In the lab, PbCl2 (Pnma) shows a band gap of 4.86 eV (probably a direct gap, at an unstated temperature, from optical spectra, on microcrystals embedded in NaCl). At the rev-vdW-DF2 level, the lead chloride PbCl$_2$ (P$\bar{3}$m1) shows a theoretical band gap of 2.6 eV.

According to GW (G₀W₀@PBE), YLuO3 (P3m1) (remark: doubtful: the result may have an error that comes from the set-up or the analysis) has a theoretical band gap of 4.5 eV.

Measurements on TiO2 (TiO2 (B), C2/m) find a band gap of 3.0 eV (n-type). At the PBE0 level, TiO$_2$(B) ((001) biaxial strain, ε = +2.4%) shows a theoretical band gap of 5.0 eV.

At the PBE+D3 level, ordered Cd$_{0.5}$Hg$_{0.5}$I$_2$ (P$\bar{4}$m2) shows a theoretical band gap of 1.5 eV.

At the DFT (PBEsol) level, Mn2CoNi (Pmmm) (+1.5% biaxial strain in the (100) plane) shows a theoretical band gap of 0.0 eV.

According to HSE06@PBE, GeCSi$_2$O$_8$ (P3) (at 15 GPa) has a theoretical band gap of 6.5 eV.

Measurements on In0.75Al0.25P (alloy, P63mc) find a band gap of 2.05 eV (nanostructure, 300 K, cathodoluminescence). According to HSE03, ordered In$_{0.75}$Al$_{0.25}$P (I2$_1$2$_1$2$_1$) has a theoretical band gap of 1.9 eV.

According to GLLB-SC, SnSi$_5$C$_6$ (Pm) ((001) biaxial strain, ε = -0.75%) has a theoretical band gap of 1.8 eV.

In experiments on unstrained Ag3AsS3 (R3c), the band gap is 2.0 eV (approximate). At the HSE06@PBE level, Ag3AsS3 (R3c) (-2.4% biaxial strain in the (0001) plane) shows a theoretical band gap of 1.8 eV.

At the HSE06@PBE level, the potassium molybdenum indium fluoride KMoIn$_2$F$_6$ (Fm$\bar{3}$m) shows a theoretical band gap of 1.8 eV.

According to DFT-LDA, the Ta-Re compound Ta$_3$Re$_7$ (P3m1) (at 4 GPa) has a theoretical band gap of 0.0 eV.

According to DFT (PBE), tetragonal CdRhGe3 (I4mm) has a theoretical band gap of 0.0 eV.

According to DFT (PBEsol), ordered Si$_{0.25}$Ge$_{0.75}$C (P$\bar{4}$3m) has a theoretical band gap of 1.6 eV.

Experiment gives unstrained SiC (4H, P63mc) a band gap of 3.27 eV (indirect). According to GW (G₀W₀@PBEsol), SiC (P3m1) (+2.25% shear strain between [0001] and [1-100]) has a theoretical band gap of 2.5 eV.

At the r2SCAN+D3(BJ) level, Bi3SbTe6 (R-3m) shows a theoretical band gap of 0.3 eV.

According to PBE+D3(BJ), TiZrS$_2$Se$_2$ (P$\bar{3}$m1) has a theoretical band gap of 0.0 eV.

According to rev-vdW-DF2, the tin magnesium telluride SnMgTe$_2$ (P$\bar{6}$m2) (at 1 GPa) has a theoretical band gap of 0.0 eV.

According to PBE0@PBE, LiNaClBr (R3m) (-3% biaxial strain in the (0001) plane) has a theoretical band gap of 6.3 eV.

According to HSE03, MgZnBi4O12 (Pm) (+1.6% biaxial strain in the (001) plane, other dimensions held) has a theoretical band gap of 0.7 eV.

According to HSE06@PBE, InAgAsCl (P3m1) has a theoretical band gap of 1.0 eV.

When Mg0.25Zn0.75O (alloy, wurtzite, P63mc) is measured, the band gap is 3.8 eV (film, 300 K, optical absorption). At the PBE0@PBE level, ordered Mg$_{0.25}$Zn$_{0.75}$O (Cc) shows a theoretical band gap of 3.8 eV.

According to HSE06 hybrid DFT, LuIn2GaO6 (P-6m2) has a theoretical band gap of 2.9 eV.

According to r2SCAN meta-GGA, NbWCP (Pmma) has a theoretical band gap of 0.0 eV.

According to r2SCAN+rVV10, the titanium tantalum niobium carbide TiTaNbC$_3$ (I4mm) (+1% strain applied along the [110] axis) has a theoretical band gap of 0.0 eV.

Experimentally, unstrained ZnSe (wurtzite, P63mc) has a band gap of 2.8 eV (0 K, direct). According to DFT (PBEsol), wurtzite ZnSe (P6$_3$mc) (+0.8% strain applied along the [0001] axis) has a theoretical band gap of 1.0 eV.

When unstrained Se (grey (trigonal), P3121) is measured, the band gap is 1.8 eV. According to PBE+SOC, Se (Pm$\bar{3}$m) ((001) biaxial strain, ε = +3.6%) has a theoretical band gap of 0.0 eV.

As measured, WO3 (P21/c) has a band gap of 2.6 eV (n-type). At the DFT (PBEsol) level, tetragonal WO3 (P4/ncc) (+3% uniaxial strain along [110]) shows a theoretical band gap of 0.5 eV.

In experiments on Mg0.25Zn0.75S (alloy, P63mc), the band gap is 3.95 eV (film, 300 K, optical transmission). At the DFT-LDA level, ordered Mg$_{0.25}$Zn$_{0.75}$S (P$\bar{4}$3m) (under biaxial strain of -1.5% in the (111) plane, other dimensions fixed) shows a theoretical band gap of 2.1 eV.

According to DFT-LDA, RuMoN2 (R-3m) has a theoretical band gap of 0.0 eV.

Experiment gives TaYO4 (P2/c) an optical gap of 5.1 eV (at an unstated temperature, from absorption and luminescence, on a powder). According to DFT (PBEsol), M'-type TaYO$_4$ ((010) biaxial strain, ε = +2.4%) has a theoretical band gap of 3.9 eV.

At the vdW-DF2 level, the hafnium gold germanide HfAuGe (I4/mmm) (in the unit cell of HfCuGe) shows a theoretical band gap of 0.0 eV.

Experimentally, unstrained BaS (Fm-3m) has a band gap of 4.0 eV. According to GW (G₀W₀@PBEsol), the barium sulfide BaS (P6$_3$/mmc) (+2.4% strain applied along the [1$\bar{1}$00] axis) has a theoretical band gap of 3.7 eV.